Task: estimate the rev-vdW-DF2 result for HfMoS3Te [P3m1].
Answer: cell volume per atom 21 Å^3/atom

Task: estimate the PET-OMAD-S (machine-learned potential) result for ZrCu2Zn [Fm-3m].
Answer: cell volume per atom 14 Å^3/atom
As measured, it has a volume of 14.75 Å³/atom (diffraction).

Q: What does PBEsol give for BaZn [P4/mmm]?
A: The cell volume per atom is 32 Å^3/atom.

Q: What does LDA give for B3P2Sb [P-4m2]?
A: The cell volume per atom is 13 Å^3/atom.

Q: What does PBEsol give for SnGe [F-43m] (at 0.5 GPa)?
A: The cell volume per atom is 28 Å^3/atom.

Task: estimate the r2SCAN result for Cd6TeSe5 [Cm].
Answer: cell volume per atom 30 Å^3/atom

Q: What does PET-OMat-S (machine-learned potential) give for In4AlPAs4 [R3m] (ε_[11-20] = -1%, uniaxial)?
A: The cell volume per atom is 28 Å^3/atom.

Task: estimate the r2SCAN-L result for Fe7Al2 [P-3m1] ((0001)-plane biaxial strain: +1.2%).
Answer: cell volume per atom 12 Å^3/atom

Task: estimate the r2SCAN result for SrAuSb [Amm2].
Answer: cell volume per atom 29 Å^3/atom
As measured, SrAuSb (P63/mmc) has a volume of 27.40 Å³/atom (diffraction).

Task: estimate the LDA result for LaRhH6 [R-3m].
Answer: cell volume per atom 9 Å^3/atom

Task: estimate the PBEsol result for Pd2Zn3 [P-3m1].
Answer: cell volume per atom 16 Å^3/atom

Q: What does r2SCAN give for Sr4Au4BiSb3 [P-43m]?
A: The cell volume per atom is 29 Å^3/atom.